Calculated properties

We ran PBEsol on ordered GaP₀.₂As₀.₈ [R3m, #160] (biaxially strained by +1.5% in the (0001) plane) and found that its electron effective mass is 0.03 m_0.
We ran PBEsol on a sheet of BiSbSeTe2 (+3% uniaxial strain in its plane, at right angles to a shortest lattice vector) and found that its electron effective mass is 0.09 m_0.
When ordered W₀.₅Mo₀.₅ [R3̄m, #166] is calculated with PBE (remark: doubtful: the k-mesh, or the interpolation on it, may be too coarse), the density of states within about 0.2 eV of the Fermi energy is 0.791 states/eV per atom and the mean Fermi speed is 6.549 10⁵ m/s.
When K₂TeBr₃I₃ [R3m, #160] is calculated with PBEsol, the unit-cell parameter a is 7.919 Å, the c is 19.12 Å, the density ρ is 3.963 g/cm³ and the mean NN distance is 2.998 Å.
We ran PBE on Cu₄In₃Sn [Pmm2, #25] (+2.4% [001] uniaxial strain) and found that its density of states within about 0.2 eV of the Fermi energy is 0.319 states/eV per atom and its uniaxial stress (tension positive) is 2.459 GPa.
When ordered W₀.₅Mo₀.₅N [P6̄m2, #187] is calculated with optB88-vdW, the density of states within about 0.2 eV of the Fermi energy is 0.436 states/eV per atom.
When WSiC₂ [I4̄2d, #122] (biaxially strained by +1% in the (001) plane) is calculated with r2SCAN, the density of states within about 0.2 eV of the Fermi energy is 0.639 states/eV per atom.
We ran HSE06 on TlGaSe₂ (thallium gallium selenide) [I4/mcm, #140] and found that its theoretical band-gap energy is 0.70 eV. Measurements on TlGaSe2 (monoclinic, C2/c) find a band gap of 1.95 eV (indirect).
We ran PBE on zinc blende Si₀.₅Sn₀.₅ and found that its formation energy per atom is 0.15 eV/atom.
When AgTlGe₂O₆ [R3̄, #148] is calculated with PW91 (remark: doubtful: it includes the strain energy of another functional's geometry), the formation energy per atom is -1.07 eV/atom.
We ran PBE on Si3Ge3N8 [Pm] (+2.4% biaxial strain in the (001) plane) and found that its electron effective mass is 0.35 m_0.
When Rh₂NiCu₂Al₅ [C2/m, #12] (-0.8% [010] uniaxial strain) is calculated with PBEsol, the longest Rh–X distance (X = first-shell neighbor) is 3.042 Å and the mean transverse strain ε_trans is 0.214 %.
We ran MACE-MPA-0+D3(BJ) (machine-learned potential) on BiNbO₄ (bismuth orthoniobate) [Cmmm, #65] (at 12 GPa) and found that its volume per atom is 13.5 Å^3/atom. When BiNbO4 (P-1) at ambient pressure is measured, the volume is 13.55 Å³/atom (diffraction).
We ran HSE06@PBE on wurtzite AlP [P63mc] and found that its theoretical smallest direct gap is 3.231 eV. Measurements on AlP (zincblende, F-43m) find a smallest direct gap of 3.62 eV (298 K).
When In3As2Sb [P3m1] is calculated with PBE+D2 (remark: doubtful: it includes the strain energy of another functional's geometry), the formation energy per atom is 0.11 eV/atom.
When InGaPSb [Pmm2] (+1% biaxial strain in the (001) plane) is calculated with PBEsol, the lowest ω_opt(Γ) (< 0 if imaginary) is 51.81 cm⁻¹.